delafossite AgAlO2 (R-3m): theory against experiment

Lattice constant c
- lab: 18.316 Å (3-layer polytype, powder XRD)
- calculated, DFT-r2SCAN: 18.38 Å
- calculated, DFT (LDA): 18.1 Å
- calculated, DFT-PBE: 18.52 Å
- calculated, DFT-HSE06: 18.33 Å
- calculated, DFT-PBEsol: 18.27 Å

Lattice constant a
- lab: 2.89 Å (3-layer polytype, powder)
- lab: 2.887 Å (3-layer polytype, powder XRD)
- calculated, DFT-r2SCAN: 2.879 Å
- calculated, DFT (LDA): 2.855 Å
- calculated, DFT-PBE: 2.917 Å
- calculated, DFT-HSE06: 2.888 Å
- calculated, DFT-PBEsol: 2.882 Å

Band gap
- lab: 3.2 eV (3-layer polytype, powder, diffuse reflectance)
- lab: 3.6 eV (optical gap, powder, diffuse reflectance)
- calculated, SG4: 1.49 eV
- calculated, SOGGA11: 1.50 eV
- calculated, DFT (LDA): 1.48 eV
- calculated, GW (G₀W₀@r2SCAN): 2.95 eV
- calculated, GW (G₀W₀@PBEsol): 1.80 eV
- calculated, GW (G₀W₀@PBE): 2.58 eV
- calculated, DFT-HSE06: 2.83 eV
- calculated, DFT-r2SCAN: 1.86 eV
- calculated, HLE16: 2.32 eV
- calculated, MS0: 1.65 eV
- calculated, GW (G₀W₀@HSE06): 3.34 eV
- calculated, DFT-PBE: 1.40 eV
- calculated, mBJ: 2.28 eV
- calculated, DD-PBE0: 3.07 eV